DFT results

compound; space group; system; lab value; theory; remark; ionization potential (IP) [eV]
InAlPAs(11-20) surface; R3m; thickness t = 12.2 Å; -; HSE06@PBE; -; 5.5
YScInN3; -; film with its surfaces parallel to the (010) planes, ca. 7 Å thick, in the ordered crystal's own setting; -; DFT (PBEsol); -; 4.0
low quartz (SiO2); -; (0001) facet, thickness t = 9.1 Å; SiO2 (amorphous): ionisation energy = 9.4 eV; HSE06@PBE; -; 9.7
HfO2; -; film with its surfaces parallel to the (001) planes, ~8 Å thick; -; HSE06@PBE; -; 6.5
paraguanajuatite (Bi2Se3); -; two-dimensional crystal, 3 ML; -; r2SCAN+D3(BJ); -; 5.7
BaLa2HfO6(001) surface; P2_1/c; thickness t = 4.4 Å; -; DFT (PBEsol); -; 3.2
In2GaSe3; P1; two-dimensional crystal, 1-layer; -; DFT (r2SCAN); -; 6.2
AlBN2; -; (11-20) film, about 8 Å thick ({110} on the underlying cubic axes); -; DFT (r2SCAN); -; 5.2
Hf2ZrSe6; C2/m; sheet, 1 layer; -; rev-vdW-DF2; -; 5.7
In3GaSe3S; Pm; two-dimensional crystal, 2 ML; -; PBEsol+D3(BJ); doubtful; 5.7
ordered Sn0.5Ge0.5Se; Pmc2_1; two-dimensional crystal, 3 ML; -; DFT (PBE); doubtful; 3.8
Sn2GeSeTe2(11-20) surface; P3m1; thickness t = 4.3 Å; -; DFT (PBE); -; 4.8
2H-LiNbS2(11-20) surface; -; thickness t = 8.4 Å; -; HSE06@PBE; -; 4.2
LaYO3; P3m1; (11-20) surface, 7.6 Å film; -; HSE06@PBE; -; 5.3
CdZn2Se3(10-10) surface; P6_3mc; thickness t = 10.6 Å; -; HSE06@PBE; -; 6.1
MoSSe; C2/m; two-dimensional crystal, 1-layer; -; HSE06@PBE; -; 5.7
SnSi2(100) surface; Imma; H-terminated 4.0 Å slab; -; DFT (r2SCAN); -; 5.0
Bi2O2S; I4/mmm; (101) surface, 3.6 Å film; -; DFT (PBEsol); -; 5.2
AsSbCl3I3; P3; two-dimensional crystal, 2 ML; -; PBE+D3(BJ); doubtful; 6.8
Si2CGe(11-20) surface; P3m1; thickness t = 3.5 Å; -; DFT (r2SCAN); -; 4.7
Sb2Se3; Pnma; two-dimensional crystal, 2 ML; Sb2Se3 (orthorhombic, Pbnm setting, Pnma): ionisation energy = 5.13 eV ((100) face, XPS valence band edge and secondary electron cut-off); HSE03; -; 5.3
NiSnAs2; R3m; (11-20) surface, 6.0 Å film; -; DFT (PBE); -; 4.5
hexagonal GaTe; P6_3/mmc; two-dimensional crystal, 2 ML; GaTe (C2/m): ionisation energy = 4.95 eV; DFT-LDA; -; 5.0
Cd2HgS2Te(11-20) surface; P3m1; thickness t = 6.4 Å; -; DFT (r2SCAN); -; 5.7